Calculated properties

Formula	Symmetry	System	measured	Method	Result
InMgCuTe₃	Cc	temperature: 300, grain: 20	-	r2SCAN	lattice thermal conductivity κL in the c direction at 300 K from the phonon BTE with the r2SCAN functional 5.79 W/m-K
θ-Al2O3	C2/m	temperature: 300, grain: 20	Al2O3 (corundum, R-3c): thermal conductivity = 0.33 W/(cm K), or 33 W/(m K) (along c, 298 K)	r2SCAN	lattice thermal conductivity κL in the c direction at 300 K from the phonon BTE with the r2SCAN functional 34.90 W/m-K
ZnCd₂Se₃	Cmc2₁	temperature: 300	ZnCd2Se3 (alloy, P63mc): thermal conductivity = 2.449 W/(m K) (295 K, photopyroelectric diffusivity and effusivity)	r2SCAN+rVV10	lattice thermal conductivity κL in the c direction at 300 K from the phonon BTE with the r2SCAN functional 4.65 W/m-K
Lu2O2(CN2)	P-3m1	temperature: 300	-	r2SCAN	lattice thermal conductivity κL in the c direction at 300 K from the phonon BTE with the r2SCAN functional 5.12 W/m-K
ordered ZnTe₀.₂₅Se₀.₇₅	I4̄2m	temperature: 300	-	r2SCAN	lattice thermal conductivity κL in the c direction at 300 K from the phonon BTE with the r2SCAN functional 12.52 W/m-K
Sr2GaSbO6	R-3	temperature: 300	-	r2SCAN	lattice thermal conductivity κL in the c direction at 300 K from the phonon BTE with the r2SCAN functional 2.98 W/m-K
TiC₂O₆	Pa3̄	temperature: 300	-	r2SCAN	lattice thermal conductivity κL in the c direction at 300 K from the phonon BTE with the r2SCAN functional 1.32 W/m-K
Sc₃BiS₆	Fdd2	temperature: 300	-	r2SCAN+rVV10	lattice thermal conductivity κL in the c direction at 300 K from the phonon BTE with the r2SCAN functional 2.08 W/m-K
ordered ZnSe₀.₂S₀.₈	I4̄	temperature: 300	-	r2SCAN	lattice thermal conductivity κL in the c direction at 300 K from the phonon BTE with the r2SCAN functional 23.07 W/m-K; lattice thermal conductivity enhancement on isotopic purification at 300 K (r2SCAN) 6.5 %
In2Si2O7	C2/m	temperature: 300	-	r2SCAN	lattice thermal conductivity κL in the c direction at 300 K from the phonon BTE with the r2SCAN functional 10.65 W/m-K
SnHf₃O₈	P1	temperature: 300	-	r2SCAN	lattice thermal conductivity κL in the c direction at 300 K from the phonon BTE with the r2SCAN functional 5.89 W/m-K
InCdPS	Pmn2₁	temperature: 300	-	r2SCAN	lattice thermal conductivity κL in the c direction at 300 K from the phonon BTE with the r2SCAN functional 14.34 W/m-K
ordered Mg₀.₄Zn₀.₆Se	C2	temperature: 300, grain: 20	-	r2SCAN	lattice thermal conductivity κL in the c direction at 300 K from the phonon BTE with the r2SCAN functional 12.81 W/m-K
LaI₂Br	Cmc2₁	temperature: 300	-	r2SCAN+rVV10	lattice thermal conductivity κL in the c direction at 300 K from the phonon BTE with the r2SCAN functional 1.18 W/m-K
Rb2K12Se7	R-3	temperature: 300	-	r2SCAN	lattice thermal conductivity κL in the c direction at 300 K from the phonon BTE with the r2SCAN functional 1.57 W/m-K
GaBeCuSe₃	C222₁	temperature: 300	-	r2SCAN	lattice thermal conductivity κL in the c direction at 300 K from the phonon BTE with the r2SCAN functional 10.69 W/m-K